Ga4 S3 Se1 (P3m1, No. 156), (0001) biaxial strain, ε∥ = +1.5%, ε⊥ = 0
functional: PBE+D3(BJ)
reciprocal of the direction-averaged inverse hole effective mass: 0.334 m_e
average in-plane stress (σxx + σyy)/2 (tensile > 0): 1.854 GPa

HgZnSSe (R3m), +3% biaxial strain in the (0001) plane
functional: Stillinger-Weber (force field)
E_strained − E_unstrained: 16.32 meV atom⁻¹
average in-plane stress (σxx + σyy)/2 (tensile > 0): 3.563 GPa

hcp Ni
functional: WC
remark: doubtful
total DOS at the Fermi energy: 2.095 states/eV per atom

C8 Ge1 Si7 (R3m, No. 160)
functional: SevenNet-l3i5 (machine-learned potential)
polycrystalline shear modulus in the Voigt-Reuss-Hill approximation: 124.9 GPa
Hill Young's modulus EH: 311.5 GPa
elastic constant C11: 389.0 GPa
elastic constant C12: 143.7 GPa
elastic constant C13: 85.07 GPa
elastic constant C33: 441.6 GPa

In2 N5 Sc2 Y1 (R3m, No. 160), [112̄0] axis strained by +1.5%, remaining dimensions unchanged
functional: PBEsol
remark: doubtful
CBM effective mass: 0.55 m_e

Cl1 I1 Tl2 (Amm2, No. 38), -1.5% strain applied along the [100] axis
functional: MACE-MPA-0 (machine-learned potential)
E_strained − E_unstrained: 0.318 meV atom⁻¹
uniaxial stress σ (positive in tension): -0.171 GPa

InAlO3 (C2/m)
functional: PBEsol
remark: doubtful
reciprocal of the direction-averaged inverse hole effective mass: 0.864 m_e

Br2 Pd1 (C2/c, No. 15)
functional: PBE+D3(BJ)
unit-cell edge length a: 12.68 angstrom
lattice parameter b: 3.941 angstrom
c-axis length: 6.563 angstrom
D_calc: 5.502 g/cm3
mean nearest-neighbour (NN) spacing: 2.453 angstrom
lattice parameter β (conventional cell): 101.5 degrees
experimental value: b = 3.96 Å (X-ray diffraction, on the paper's own axes); Br2 Pd1 (monoclinic, P21/c): density = 5.173 g/cm³ (289 K)

Ca2 F6 Sr1 (P3̄m1, No. 164), biaxially strained by -2.4% in the (0001) plane
functional: HSE06@PBE
computed lowest direct band-gap energy E_dir: 9.617 eV

TaP (Fm-3m)
functional: PBE
average DOS within approximately ±0.2 eV of the Fermi level: 0.687 states/eV per atom
average Fermi velocity: 7.259 10⁵ m/s

S1 Se1 Zn2 (R3̄m, No. 166)
functional: PBEsol
elastic constant C13: 59.82 GPa
elastic constant C33: 152.9 GPa
elastic constant C44: 45.12 GPa
polycrystalline Poisson's ratio ν (Hill average): 0.295
aggregate compressional wave velocity VP: 5.017 km/s
polycrystalline transverse sound velocity: 2.706 km/s

Li1 O6 P1 Te1 (Imma, No. 74)
functional: HSE06@PBE
computed lowest direct band-gap energy E_dir: 3.808 eV

Al1 Ga1 P2 (Cm, No. 8), +2.4% strain applied along the [010] axis
functional: r2SCAN
mean atomic volume: 21 Å3/atom

Sr2GeReO6 (P-3m1)
functional: PBEsol
remark: not the ground state
computed band-gap energy: 0.0 eV

Mo4 S1 Se7 (Pm, No. 6), biaxially strained by -1.5% in the (001) plane
functional: PBE+D3(BJ)
computed lowest direct band-gap energy E_dir: 0.952 eV

Al1 Se1, nanosheet
functional: LDA
CBM effective mass: 0.35 m_e

L10 PdZn (P4/mmm, No. 123)
functional: PBE
orientationally averaged ρλ figure of merit: 11.39 10⁻¹⁶ Ω m²
basal-plane resistivity scaling figure of merit (ρ0λ): 15.39 10⁻¹⁶ Ω m²
out-of-plane (c-axis) ρλ product: 7.495 10⁻¹⁶ Ω m²
polycrystalline Poisson's ratio ν (Hill average): 0.340
aggregate compressional wave velocity VP: 4.594 km/s
polycrystalline transverse sound velocity: 2.265 km/s

Cl1 Na1
functional: PBEsol
mean atomic volume: 22 Å3/atom
experimental value: volume = 22.19 Å³/atom (diffraction)

Hf1 O8 Ti1 W2 (Pm, No. 6), external pressure of 8 GPa
functional: r2SCAN
mean atomic volume: 11 Å3/atom

F2 Ga2 Mg1 N2 (F4̄3m, No. 216)
functional: r2SCAN
D_calc: 4.536 g/cm3
mean nearest-neighbour (NN) spacing: 1.987 angstrom
unit-cell edge length a: 8.763 angstrom
average nearest-neighbor distance at the 3-coordinate Ga site: 1.962 angstrom

half-Heusler TiNiSi, +0.8% strain applied along the [111] axis
functional: PBE
remark: doubtful
static k value: 28

Ac2 Hg1 Zn1 (Fm3̄m, No. 225)
functional: PBEsol
remark: without LO-TO splitting
ω_max(Γ): 88 1/cm

Mg1 O4 Sn3, nanosheet
functional: TPSS
remark: doubtful
E_vac − E_CBM: 1.9 eV

tetragonal perovskite CsAgF₃, [110] axis strained by +2.25%, remaining dimensions unchanged
functional: PET-MAD-S 1.6 (machine-learned potential)
remark: doubtful
E_strained − E_unstrained: 1.225 meV atom⁻¹
uniaxial stress σ (positive in tension): 0.905 GPa

Al2 P1 Sb1 (P4̄m2, No. 115), Pm ordering, 67% unlike pairs
functional: MACE-MPA-0 (machine-learned potential)
mean atomic volume: 25 Å3/atom

Al1 In1 N2 (P3m1, No. 156), biaxially strained by +1% in the (0001) plane
functional: PBE0
computed lowest direct band-gap energy E_dir: 2.627 eV
experimental value: Al0.5In0.5N (alloy, wurtzite, P63mc): optical gap = 2.56 eV (film, sputtered on sapphire, degenerate n-type 10^20-10^21 cm-3, Burstein-Moss shifted)

Mo1 Nb1 Se8 V2 (Pmmm, No. 47)
functional: PBE
remark: doubtful
net magnetic moment μ: 0.2 μB per atom

Pb1 S1 Sn1 Te1 (P4/mmm, No. 123), external pressure of 1.5 GPa
functional: PBE
mean atomic volume: 30 Å3/atom

Al1 O4 Ta1 (P2/c, No. 13)
functional: revTPSS
remark: doubtful: it includes the strain energy of another functional's geometry
relative energy vs. the P4̄m2 polymorph: -191.3 meV atom⁻¹

Cu1 I1 Te2 (P2₁/c, No. 14)
functional: r²SCAN+D3(BJ)
computed band-gap energy: 0.9 eV
experimental value: optical gap = 1.2 eV (single crystal, 298 K, spectral reflectance)

Ge1 Hf2 O8 Sn1 (Immm, No. 71), biaxially strained by -0.5% in the (100) plane
functional: r2SCAN
E_strained − E_unstrained: 0.704 meV atom⁻¹
average in-plane stress (σxx + σyy)/2 (tensile > 0): -1.954 GPa

Cl6 Mg2 Zn1 (C2/m, No. 12), biaxially strained by +2% in the (001) plane
functional: HSE06@PBE
computed lowest direct band-gap energy E_dir: 5.908 eV